Calculations on the (010) surface plane of Hg<sub>3</sub>S<sub>2</sub>Se (#8) (thickness t = 6.3 Å) with PBEsol yield an ionization potential (IP) of 5.44 eV.
Calculations on a Ga<sub>Sn</sub> center (site 1 of 2) in CdMgO<sub>6</sub>Sn<sub>2</sub> (#146) (on 1 of 8 sublattice sites) with PBEsol yield a substitutional energy of 1.64 eV.
Calculations on the (11-20) surface plane of CuTi (#187) (thickness t = 5.4 Å) with PBE yield an average nearest-neighbor distance ⟨d<sub>NN</sub>⟩ of 2.494 Å, a slab thickness between the outermost nuclei of 4.177 Å and a minimum atomic pair distance r<sub>min</sub> of 2.412 Å.
With vdW-DF-cx, we obtain for HfS<sub>2</sub>Se<sub>2</sub>Sn (#8) (remark: doubtful) an electron effective mass of 0.44 m_e.
With r2SCAN+SOC, we obtain for a neutral C interstitial in TaNbS4 (P-6m2) (24-atom cell) (remark: doubtful) a density of states within about 0.4 eV of the Fermi energy of 0.499 states/eV per atom.
With LDA, we obtain for W2MoS4Se2 (Cm) a hole effective mass m<sub>h</sub>* harmonically averaged over directions of 0.775 m_e.
With PBE, we obtain for the (0001) surface of beta-Si3N4 (P63/m) (7.3 Å film) an EA of 3.91 eV. In the lab, Si3N4 (amorphous) shows an electron affinity of 2.1 eV.
With PBEsol, we obtain for the (110) surface plane of MgAgAs-type LuNiSb (thickness t = 6.6 Å) an average nearest-neighbor distance ⟨d<sub>NN</sub>⟩ of 2.603 Å, a slab thickness between the outermost nuclei of 4.622 Å and a minimum atomic pair distance r<sub>min</sub> of 2.547 Å.
With PBE0@PBE, we obtain for a sheet of BiSb3Se4Te2 an EA of 4.36 eV.
Calculations on SnS (Pnma) with PET-OMat-S (machine-learned potential) yield a heat of formation of -0.46 eV/atom. As measured, it has a formation enthalpy of -100 kJ/mol.
Calculations on a neutral Si vacancy in SiGe2N4 (P21/m) (28-atom cell) with PBEsol yield an average outward displacement of the defect's nearest neighbors of 0.060 Å and a max. displacement of host atoms of 0.217 Å.
With PBEsol, we obtain for the (110) surface plane of AlTa (#123) (thickness t = 6.0 Å) a vacuum work function of 4.20 eV.
Calculations on GeHfO<sub>8</sub>Zr<sub>2</sub> (#82) with PBE (remark: doubtful: it includes the strain energy of another functional's geometry) yield a heat of formation of -2.98 eV/atom.
With PBE, we obtain for BCSi<sub>4</sub>Ti<sub>12</sub> (#189) a V/N of 14.5 Å^3/atom.
Calculations on Zr2HfTiO8 (Immm) with PBEsol yield an a of 6.319 Å, a unit-cell parameter b of 6.751 Å and a lattice constant c of 6.771 Å.
Calculations on MgCu2-type Al<sub>2</sub>Ca with LDA yield a density of states within about 0.4 eV of the Fermi energy of 0.516 states/eV per atom.